Simulation summary

orthorhombic Ba₂ZnBi₂ (Ibam) / PET-OMat-S (machine-learned potential) / mean atomic volume: 39.0 Å^3/atom; vs experiment: volume = 36.96 Å³/atom (200 K, diffraction)
rhombohedral Ag₃Cu(11-20) surface (R-3m), d_slab = 5.6 Å / DFT-r2SCAN / workfunction: 4.12 eV
orthorhombic Cd₃ZnSTe₃ (Amm2), neutral Zn antisite on the S site (Zn_{S}), pure-element reservoirs, 32-atom supercell / DFT-HSE06 (remark: doubtful: it includes the strain energy of another functional's geometry) / energy of formation: 3.30 eV
rhombohedral Cd₂Zn₅S₆Se (R3m), neutral Se antisite on the Zn site (Se_{Zn}) (site 1 of 5), pure-element reservoirs, 42-atom supercell / DFT-HSE06 / energy of formation: 3.90 eV
hexagonal Hf₄C₂AsTe (P-6m2), N-on-C substitution (N_{C}), 1 out of 8 / DFT-PBEsol / average DOS within approximately ±0.4 eV of the Fermi level: 0.286 states/eV per atom
tetragonal Ta₃W₄(101) surface (I4/mmm), d_slab = 9.5 Å / DFT-HSE06 / workfunction: 4.05 eV
tetragonal La₉ScSn₂ (P4/mmm) / AM05 / average DOS within approximately ±0.4 eV of the Fermi level: 1.362 states/eV per atom
rhombohedral Sc₄TlIn₃Se₈ (R-3m) / DFT-HSE06 / theoretical energy gap: 0.63 eV
SnGa4S7 (Pc) / DFT-PBEsol / formation enthalpy: -0.67 eV/atom
monoclinic Cs₂CdSbH (P2₁/m) / mBEEF / formation enthalpy: -0.42 eV/atom
WAlO4 (C2/m) / DFT-HSE06 / theoretical widest DOS gap near the Fermi level EF: 2.342 eV / theoretical gap between the highest occupied and lowest unoccupied levels: 2.342 eV
monoclinic CdZn₂S₃ (Cm), Al-on-Cd substitution (Al_{Cd}) (site 2 of 2), 1 out of 6 / DFT-r2SCAN / substitutional energy: 0.42 eV
cubic ReSeTe(001) surface (F-43m), d_slab = 10.2 Å / DFT-HSE06 / workfunction: 4.64 eV
Ru2Co (P-6m2), (11-20) surface, 5.3 Å film / DFT-PBEsol / specific surface energy: 3.46 J/m^2
monoclinic LiSbS(010) surface (P2₁/m), d_slab = 15.2 Å / DFT-r2SCAN / workfunction: 4.31 eV
orthorhombic TaNb₂Mo₃ (Cmm2), Zr-on-Ta substitution (Zr_{Ta}), 1 out of 4 / DFT-HSE06 (remark: doubtful: it includes the strain energy of another functional's geometry) / substitutional energy: 0.86 eV